{"compound": "Li₃SbNi₂O₆", "space_group": "C2/c", "system": "(100) in-plane biaxial strain of +1.5%", "method": "PBE", "lattice parameter along the a axis [Å]": 9.899, "b [Å]": 9.215, "unit cell dimension c [Å]": 5.343, "crystal density [g/cm3]": 4.890, "⟨d_NN⟩ [Å]": 2.018, "shortest center-to-vertex distance in the Li coordination polyhedron [Å]": 1.994}
{"compound": "Sr₂TiSnO₆", "space_group": "I4/m", "system": "uniaxially strained by +1% along [001]", "method": "PBE", "lattice parameter along the a axis [Å]": 5.638, "unit cell dimension c [Å]": 8.198, "crystal density [g/cm3]": 5.579, "⟨d_NN⟩ [Å]": 2.120, "shortest center-to-vertex distance in the Sr coordination polyhedron [Å]": 2.631, "maximum first-shell Sr–neighbour separation r_max [Å]": 3.109}
{"compound": "w-BN", "space_group": "P6₃mc", "system": "(0001) in-plane biaxial strain of +0.75%", "method": "PBE", "lattice parameter along the a axis [Å]": 2.573, "unit cell dimension c [Å]": 4.221, "crystal density [g/cm3]": 3.405, "⟨d_NN⟩ [Å]": 1.577, "shortest center-to-vertex distance in the N coordination polyhedron [Å]": 1.577, "maximum first-shell N–neighbour separation r_max [Å]": 1.582, "lab value": "unstrained BN (w-BN, P63mc): a = 2.55, c = 4.213 Å (298 K, X-ray structural analysis); unstrained BN (wurtzite, P63mc): density = 3.48 g/cm³ (300 K)"}
{"compound": "LiYPCl", "space_group": "R3m", "method": "PBE+D3(BJ)", "lattice parameter along the a axis [Å]": 3.945, "unit cell dimension c [Å]": 18.89, "crystal density [g/cm3]": 3.174, "⟨d_NN⟩ [Å]": 2.643, "shortest center-to-vertex distance in the Li coordination polyhedron [Å]": 2.516, "maximum first-shell Li–neighbour separation r_max [Å]": 2.516}
{"compound": "SrZn₂Sb₂", "space_group": "P3̄m1", "system": "under 4 GPa", "method": "PBEsol", "lattice parameter along the a axis [Å]": 4.378, "unit cell dimension c [Å]": 7.386, "crystal density [g/cm3]": 6.256, "⟨d_NN⟩ [Å]": 2.746, "shortest center-to-vertex distance in the Zn coordination polyhedron [Å]": 2.632, "maximum first-shell Zn–neighbour separation r_max [Å]": 2.714, "lab value": "SrZn2Sb2 (P-3m1) at ambient pressure: a = 4.503, c = 7.721 Å (polycrystal)"}
{"compound": "Ge₂Si", "space_group": "I4̄m2", "system": "(110) in-plane biaxial strain of -1%", "method": "r2SCAN", "lattice parameter along the a axis [Å]": 3.948, "unit cell dimension c [Å]": 16.55, "crystal density [g/cm3]": 4.464, "⟨d_NN⟩ [Å]": 2.401, "shortest center-to-vertex distance in the Ge coordination polyhedron [Å]": 2.394, "maximum first-shell Ge–neighbour separation r_max [Å]": 2.432}
{"compound": "Sc₂In₃GaN₆", "space_group": "Cm", "system": "(001) in-plane biaxial strain of -2.4%", "method": "PBEsol", "lattice parameter along the a axis [Å]": 9.873, "b [Å]": 4.457, "unit cell dimension c [Å]": 6.455, "crystal density [g/cm3]": 7.177, "⟨d_NN⟩ [Å]": 2.160, "shortest center-to-vertex distance in the N coordination polyhedron [Å]": 2.086}
{"compound": "GaAlSb2", "space_group": "P-4m2", "system": "at 4 GPa", "method": "PBE", "lattice parameter along the a axis [Å]": 4.295, "unit cell dimension c [Å]": 6.059, "crystal density [g/cm3]": 5.054, "⟨d_NN⟩ [Å]": 2.628}